Within r2SCAN, orthorhombic ZrWC2 (zirconium tungsten carbide) (space group Pmm2) is found to have a density of electronic states g(E) within roughly 0.2 eV on either side of the Fermi level of 0.697 states/eV per atom and an average Fermi velocity of 3.059 10⁵ m/s.

cubic WP2 (tungsten phosphide) (space group Pa-3) was studied in PBEsol, where its cell volume per atom equals 16.9 Å³ per atom. In experiments on WP2 (Cmc21), the volume is 14.64 Å³/atom (diffraction).

CuPt-ordered Ga2PAs was studied in LDA, where its computed E_gap equals 0.97 eV. Experiment gives Ga2PAs (alloy, F-43m) a band gap of 2.0 eV (300 K).

Within PBEsol, orthorhombic Cd3SbAs (space group Cmme) is found to have a formation energy of 0.13 eV/atom.

Within PBE, Sn2BiNbO6 (space group Pmm2) (remark: doubtful) is found to have a harmonic mean of the directional hole effective masses of 2.301 m0.

rhombohedral Sb (space group R-3m) was studied in r2SCAN, where its min. optical phonon freq. at Γ (imag. as negative) equals 112.3 cm^-1.

rhombohedral PtAu intermetallic (space group R-3m) ((0001)-plane biaxial strain: +1.6%) was studied in PET-OMAD-S (machine-learned potential), where its cell volume per atom equals 16.1 Å³ per atom.

rhombohedral BiAsCr2O6 (space group R3) was studied in PET-OMat-S (machine-learned potential), where its isotropic shear modulus μ (Hill approximation) equals 54.42 GPa, its Hill-averaged Young's modulus equals 141.6 GPa, its C11 equals 224.2 GPa, its C12 equals 120.1 GPa, its C13 equals 80.02 GPa and its C33 equals 126.2 GPa.

orthorhombic GeSi4C4Sn (space group Imm2) ((001)-plane biaxial strain: +2%) was studied in PBE (remark: doubtful), where its total energy per atom referenced to zero strain equals 8.944 meV/atom.

Within PBE, LaNbO4 (space group I41/a) is found to have a length of lattice vector a of 5.429 Å, a c lattice constant of 11.72 Å, a mass per unit volume of 5.686 g/cc, an average distance from each atom to its closest neighbor of 1.982 Å, a smallest first-neighbour distance of oxygen of 1.875 Å and a d_max from O to its first coordination shell of 1.875 Å. Measurements on LaNbO4 (monoclinic, C2/c) find a density of 5.906 g/cm³ (powder, X-ray density, XRD unit cell).

Within PBE, orthorhombic Zr4CN3 (space group Cmmm) (uniaxially strained by -1% along [001]) is found to have a cell volume per atom of 12.3 Å³ per atom.

Within optB88-vdW, trigonal HfTiS4 (hafnium titanium sulfide) (space group P-3m1) (uniaxially strained by +1.2% along [0001]) is found to have a harmonic mean of the directional hole effective masses of 0.300 m0, a total energy per atom referenced to zero strain of 0.402 meV/atom and an applied uniaxial stress (σ > 0 for tension) of 0.484 GPa.

A 2D sheet of Bi4S3Se3 was studied in PBE0@PBE, where its ionization energy equals 6.90 eV.

Within PBE, ZrTiC2 (space group Pmmn) is found to have a cell volume per atom of 11.7 Å³ per atom.

Within PBE+D3(BJ), trigonal ZrSnS4 (zirconium tin sulfide) (space group P3m1) is found to have a computed E_gap of 0.89 eV.

Within HSE06@PBE, GeSi2N4 (space group P21/m) (+2% uniaxial strain along [010]) is found to have a computed E_gap of 4.98 eV.

Within PBE, GeSi4C5 (space group P3m1) is found to have a mass per unit volume of 3.730 g/cc, an average distance from each atom to its closest neighbor of 1.907 Å, a length of lattice vector a of 3.134 Å, a c lattice constant of 12.82 Å and a mean distance between the germanium site and the 4 closest atoms of 1.964 Å.

Within SevenNet-l3i5 (machine-learned potential), orthorhombic RuOS (space group Pmn2_1) is found to have an isotropic shear modulus μ (Hill approximation) of 39.27 GPa, a Hill-averaged Young's modulus of 112.1 GPa, a ν_VRH of 0.427, a longitudinal wave speed cL in a polycrystal of 7.037 km s⁻¹, a polycrystalline shear wave velocity of 2.504 km s⁻¹ and a Debye temperature ΘD from the average sound velocity of 358.6 K.

Within CHGNet 0.3.0+D3(BJ) (machine-learned potential), KLaSn2O6 (space group P4/mmm) (+1% uniaxial strain along [001]) is found to have a total energy per atom referenced to zero strain of 0.852 meV/atom and an applied uniaxial stress (σ > 0 for tension) of 1.886 GPa.

cubic perovskite CsHgCl3 (uniaxially strained by -0.75% along [110]) was studied in PBEsol+D3, where its cell volume per atom equals 29.4 Å³ per atom. As measured, unstrained CsHgCl3 (Pm-3m) has a volume of 32.20 Å³/atom (diffraction).

cubic In4PN3 (space group P-43m) was studied in MACE-MPA-0+D3(BJ) (machine-learned potential), where its Vickers hardness (empirical model) equals 5.479 GPa, its longitudinal wave speed cL in a polycrystal equals 5.088 km s⁻¹, its polycrystalline shear wave velocity equals 2.404 km s⁻¹ and its Debye temperature ΘD from the average sound velocity equals 309.6 K.

tetragonal NbTaC2 (niobium tantalum carbide) (space group P4/mmm) was studied in optB86b-vdW, where its computed E_gap equals 0.00 eV.

Within MACE-MPA-0 (machine-learned potential), tetragonal RuRhAl2 intermetallic (space group P4/mmm) (remark: without LO-TO splitting) is found to have a highest Γ-point phonon frequency of 358 cm^-1.

orthorhombic SnSi3 (tin silicide) (space group Cmcm) was studied in r2SCAN, where its bulk modulus K equals 78 GPa.